Calculated properties

SrMgPdGe₂ (I-4m2, No. 119), sheared by +4.5% between the [100] and [001] axes by hybrid DFT (HSE06) => computed band gap 0.00 eV
PdNi₂In (P4/mmm, No. 123) by HSE03 (remark: doubtful: it relaxed to a cell whose proportions differ from the given one's by over 8%) => density of states within about 0.2 eV of the Fermi level 0.398 states/eV per atom, spin polarisation near the Fermi level -22.50 %, largest spin moment on one atom 0.867 μB
NaRuO₃ (R-3c, No. 167) by CHGNet 0.3.0 (machine-learned potential) => lowest optical phonon at the zone centre (negative if imaginary) 67.84 cm⁻¹
AgGaSSe (C2/m, No. 12) by r2SCAN+rVV10 => computed band gap 0.00 eV [observed: AgGaSSe (alloy, I-42d): band gap 2.33 eV (nanostructure, UV-vis absorption edge extrapolation)]
lithium hexahydridoplatinate(IV) (Fm-3m, No. 225), +2.4% equibiaxial strain in (001) by DFT (PBEsol) => volume 8.2 Å³/atom
L12 CrPt3 (Pm-3m) by SCAN => magnetic moment 0.77 μB/atom [observed: saturation moment per atom 0.545 μB (Cu3Au type, 0 K, ordered state)]
GaAl2N3 (I4/mmm) by LDA+SOC => computed band gap 2.49 eV [observed: GaAl2N3 (alloy, P63mc): band gap 4.87 eV (film, optical transmittance and reflectance)]
Ag₂CuTaTe₄ (P-42m, No. 111) by DFT (PBEsol) => bulk modulus 26 GPa
MgWSe4 (C2/c) by r2SCAN+rVV10 => volume 24.9 Å³/atom
YZn₂AlGa (F222, No. 22) by BLYP => volume 19.4 Å³/atom
MnFe₂Ga₃ (Cmmm, No. 65) by DFT (PBEsol) (remark: without LO-TO splitting) => highest zone-center phonon 312 cm-1
EuCa₃Zn₂ (P4mm, No. 99) by PET-OMat-S (machine-learned potential) => elastic constant C44 17.84 GPa, Poisson's ratio (Hill average) 0.207, longitudinal speed of sound in a polycrystal 3.507 km/s, transverse speed of sound in a polycrystal 2.131 km/s, elastic Debye temperature 223.3 K
FeCo₄ (R-3m, No. 166) by hybrid DFT (HSE06) => density of states within about 0.2 eV of the Fermi level 0.409 states/eV per atom, spin polarisation near the Fermi level -48.64 %, largest spin moment on one atom 3.330 μB
CaZr₂TeO₈ (Cmmm, No. 65), -1.5% equibiaxial strain in (001) by DFT (PBEsol) => computed band gap 2.30 eV
tetragonal hafnia, +1.5% equibiaxial strain in (110) by DFT (r2SCAN) => energy relative to the unstrained cell 6.147 meV/atom, mean in-plane stress, positive in tension 6.162 GPa
barium tin oxide (C2/m, No. 12) by r2SCAN+rVV10 => volume 16.5 Å³/atom [observed: BaSnO3 (Pm-3m): volume 13.87 Å³/atom (diffraction)]
WPt (Pmma) by DFT-LDA => elastic Debye temperature 381.1 K
LuZr₃ (P4/mmm, No. 123) by PET-OMat-S (machine-learned potential) => bulk modulus 68 GPa
chalcopyrite lithium indium telluride, +2.4% equibiaxial strain in (110) by PET-OMat-S (machine-learned potential) => volume 35.1 Å³/atom
RbBr₂ (I4/mmm, No. 139) by DFT (r2SCAN) => lowest optical phonon at the zone centre (negative if imaginary) 19.77 cm⁻¹
Li₂Zn₃Al (R-3m, No. 166) by DFT (PBEsol) => density of states within about 0.4 eV of the Fermi level 0.263 states/eV per atom, highest zone-centre vibration of the computed cell 389.3 cm⁻¹
PdAu₂Zn (I-4m2, No. 119) by WC => density of states within about 0.2 eV of the Fermi level 0.252 states/eV per atom, mean Fermi velocity 10.67 10⁵ m/s
BiVO4 (C2) by PET-OMAD-S (machine-learned potential) => volume 15.0 Å³/atom [observed: BiVO4 (Pbcn): volume 13.51 Å³/atom (diffraction)]
RhCu₂In (P4/mmm, No. 123) by MACE-MPA-0 (machine-learned potential) => shear modulus (Hill average) 56.76 GPa, Young's modulus (Hill average) 149.8 GPa, elastic constant C11 190.3 GPa, elastic constant C12 144.4 GPa, elastic constant C13 100.9 GPa, elastic constant C33 182.2 GPa